DFT results

Ca2MgRh3 (space group P63/mmc) | PBEsol | V/N: 18.1 Å³/atom
monoclinic Ru₃FeY₂As₂P₂ (space group No. 5) | HISS+SOC | V/N: 15.6 Å³/atom
tetragonal PdNb₂ (space group No. 140) | PET-MAD-S 1.6 (machine-learned potential) | V/N: 17.5 Å³/atom
monoclinic mercury(II) oxide (space group No. 5) | rev-vdW-DF2 | V/N: 16.6 Å³/atom [measured: HgO (Imm2): volume 16.13 Å³/atom (diffraction)]
cubic ordered Mg₀.₂₅Cd₀.₇₅Se (space group No. 215) | LDA | V/N: 26.6 Å³/atom
tetragonal Sn₂GaAs (space group No. 122) | PBEsol | V/N: 28.9 Å³/atom
monoclinic BiLiBaTe₃ (space group No. 11) | HSE06 | V/N: 34.7 Å³/atom
orthorhombic ordered FeSi₁.₇₅Ge₀.₂₅ (space group No. 44) | r2SCAN | V/N: 14.7 Å³/atom
Y2IrNiAl (space group Imm2) | SevenNet-0 (machine-learned potential) | V/N: 19.7 Å³/atom
rhombohedral LaCaPTe (space group No. 160) | r2SCAN | V/N: 30.1 Å³/atom
monoclinic SnPb₄SSe₄ (space group No. 12) | PBEsol | V/N: 27.4 Å³/atom
NiCu3Ag3Zn (space group Amm2) | MACE-MPA-0 (machine-learned potential) | V/N: 14.4 Å³/atom